First-principles data

| Compound | Symmetry | System | Functional | Result | measured |
|---|---|---|---|---|---|
| rhombohedral nickel tin bismuth sulfide Ni3SnBiS2 | R-3m, rhombohedral | - | r²SCAN | volumetric mass density 7.85 g/cc; decomposition energy (negative if stable) 15 meV atom⁻¹; E_coh per atom 3.97 eV/atom; density of states at the Fermi level 0.28 per eV per atom | - |
| monoclinic (C4H4N2)(CNBr)2 | C2/m, monoclinic | - | r²SCAN+D4 | cell volume per atom 15 A^3/atom | - |
| YFeO3 | P63/mmc | - | PBE | ΔHf -2.4 eV/atom | - |
| orthorhombic potassium copper sulfide KCu5S4 | Amm2, orthorhombic | no spin | r²SCAN | volumetric mass density 4.49 g/cc; E_coh per atom 3.63 eV/atom; density of states at the Fermi level 0.578 per eV per atom | - |
| orthorhombic manganese iron antimonide Mn2FeSb2 | Pnma, orthorhombic | - | r²SCAN | cell volume per atom 18 A^3/atom | - |
| orthorhombic selenium dioxide (SeO2) | Pmc21, orthorhombic | - | HSE06 | calculated energy band gap 4.8 eV | - |
| tetragonal La2CuAu2 intermetallic | P4/mbm, tetragonal | - | PBE | volumetric mass density 9.51 g/cc; decomposition energy (negative if stable) 124 meV atom⁻¹; E_coh per atom 4.16 eV/atom; density of states at the Fermi level 0.94 per eV per atom | - |
| orthorhombic rubidium metaarsenite (RbAsO2) | Pbcm, orthorhombic | - | r²SCAN+rVV10 | volumetric mass density 4.20 g/cc; decomposition energy (negative if stable) -37 meV atom⁻¹; E_coh per atom 4.08 eV/atom | - |
| monoclinic Li2Ni2TeO6 | Cm, monoclinic | - | r²SCAN+U | cell volume per atom 11 A^3/atom | - |
| cubic nickel sulfide NiS3 | Im-3, cubic | - | r²SCAN+rVV10 | largest local moment 0.90 μB; magnetisation μ0M 0.00 T; Fermi-level spin polarization magnitude 0.0 %; energy gain of the FM state over the most stable alternative spin configuration -77 meV per magnetic atom | - |
| Ba2WMoO6 | Fm-3m | no spin | r²SCAN | cell volume per atom 13 A^3/atom | - |
| orthorhombic mercuric oxide (HgO) | Pbcm, orthorhombic | - | r²SCAN+rVV10 | volumetric mass density 10.61 g/cc; decomposition energy (negative if stable) 78 meV atom⁻¹; E_coh per atom 2.17 eV/atom | HgO (Pnma): cohesive energy 400 kJ/mol (heats of formation); HgO (montroydite, Pnma): density 11080 kg/m³ |
| tetragonal Y2PtAuBi2 intermetallic | P-4m2, tetragonal | no spin | r²SCAN | cell volume per atom 26 A^3/atom | - |
| monoclinic cesium chromium arsenide Cs2Cr7As6 | C2/m, monoclinic | - | PBE | magnetic moment per atom 0.0 μB per atom | - |
| orthorhombic tungsten osmium boride WOsB2 | Pmc21, orthorhombic | - | r²SCAN | ΔHf -0.1 eV/atom | - |
| Mg2AlB2 | P-6m2 | - | r²SCAN | volumetric mass density 2.39 g/cc; decomposition energy (negative if stable) 57 meV atom⁻¹; E_coh per atom 3.94 eV/atom; density of states at the Fermi level 0.25 per eV per atom | - |
| Hf2ZrO6 | Pmn21 | - | HSE06 | calculated energy band gap 5.2 eV | - |
| monoclinic manganese vanadium nitride MnVN2 | C2/m, monoclinic | - | r²SCAN | largest local moment 3.21 μB; magnetisation μ0M 0.00 T; Fermi-level spin polarization magnitude 0.0 %; energy gain of the FM state over the most stable alternative spin configuration -125 meV per magnetic atom | - |
| CrB-type ThCo | - | - | r²SCAN | volumetric mass density 11.83 g/cc; E_coh per atom 5.50 eV/atom; density of states at the Fermi level 0.65 per eV per atom | - |
| orthorhombic rubidium lead bromide (RbPbBr3) | Cmcm, orthorhombic | - | r²SCAN+rVV10 | volumetric mass density 4.98 g/cc; E_coh per atom 3.11 eV/atom | - |
| tetragonal barium manganese arsenide (BaMn2As2) | I4/mmm, tetragonal | transition: Néel | PBE linear response | linear-response Curie–Weiss temperature ΘCW -2877 K; energy width of the spin-wave dispersion from a linear-response (LR) calculation 144 meV; spin-wave velocity (linear response) 52.7 km s⁻¹ | - |
| orthorhombic cesium lead vanadium oxide CsPbVO4 | Pnma, orthorhombic | - | r²SCAN | volumetric mass density 5.84 g/cc; decomposition energy (negative if stable) 15 meV atom⁻¹; E_coh per atom 5.00 eV/atom | - |
| gamma-GaSe | R3m | - | HSE06 | calculated minimum direct energy gap 1.61 eV | band gap 2.0 eV |
| CeRu4Si4 | I4/mmm | - | r²SCAN | calculated energy band gap 0.0 eV | - |
| rhombohedral lanthanum cobalt manganite | - | transition: Curie | r²SCAN+U fit to orders, Monte Carlo | Curie temperature from energy mapping 241 K | La2CoMnO6 (double perovskite, P21/c): Curie temperature 230 K |
| orthorhombic TiNbMo intermetallic | Pmn21, orthorhombic | - | r²SCAN | cell volume per atom 17 A^3/atom | - |
| orthorhombic AgTe3I | Pmna, orthorhombic | - | HSE06 | calculated minimum direct energy gap 1.55 eV | - |
| triclinic barium gallium selenide Ba2Ga6Se11 | P1, triclinic | - | r²SCAN+rVV10 | volumetric mass density 5.14 g/cc; decomposition energy (negative if stable) 28 meV atom⁻¹; E_coh per atom 3.85 eV/atom | - |
| Tl2MgZrSe4 | I-42m | - | r²SCAN+rVV10 | volumetric mass density 6.28 g/cc; E_coh per atom 3.96 eV/atom | - |
| CoIr3 | Pm-3m | - | r²SCAN | cell volume per atom 14 A^3/atom | - |
| cubic Zr6Fe8Co14Al intermetallic | Fm-3m, cubic | - | r²SCAN | cell volume per atom 14 A^3/atom | - |
| monoclinic MnBrCl2 | C2/m, monoclinic | - | r²SCAN+U+rVV10 | magnetic moment per atom 0.0 μB per atom | - |